Calculated properties

When Bi2Se2Te (alloy, R-3m) is measured, the band gap is 0.25 eV (ARPES at 10-80 K). HSE06+D3(BJ) gives skippenite (Bi2Se2Te) (No. 166) a computed smallest valence-to-conduction band gap at the same k-point of 1.062 eV and a total energy with respect to the Pm structure of 9.25 meV/atom.